DFT-PBEsol gives Cs2Ca2Cl5Br (space group Cmmm) (remark: doubtful) a hole conductivity effective mass (directional harmonic mean) of 1.671 mₑ.
DFT-PBE gives MgZn2O3 (space group Imm2) (at 5 GPa) (remark: doubtful) a hole conductivity effective mass (directional harmonic mean) of 0.688 mₑ.
DFT (LDA) gives WSnSe<sub>4</sub> (space group P3m1) an electronic DOS in a window of about ±0.2 eV centered on the Fermi energy of 0.324 states/eV per atom.
In experiments on IrO2 (P42/mnm), the highest zone-centre phonon is 752 cm⁻¹ (rutile, Raman scattering). SevenNet-0 (machine-learned potential) predicts that rutile-type IrO<sub>2</sub> (remark: without LO-TO splitting) has an ω<sub>max</sub>(Γ) of 676 1/cm.
DFT-PBE gives Ni<sub>2</sub>GeSi (space group P2<sub>1</sub>) (under biaxial strain of +1% in the (001) plane) an electronic DOS in a window of about ±0.2 eV centered on the Fermi energy of 0.361 states/eV per atom.
SevenNet-l3i5 (machine-learned potential) predicts that B<sub>2</sub>AlAs<sub>3</sub> (space group Imm2) has a θ<sub>D</sub> from elastic constants of 399.7 K.
DFT (LDA) gives cubic perovskite CsCaF<sub>3</sub> (space group Pm-3m) (remark: doubtful) a hole conductivity effective mass (directional harmonic mean) of 3.366 mₑ.
PBE+D4 predicts that RbNaLi<sub>2</sub>O<sub>2</sub> (space group Pmn2<sub>1</sub>) ([001] axis strained by +2.4%, remaining dimensions unchanged) has a hole conductivity effective mass (directional harmonic mean) of 1.905 mₑ.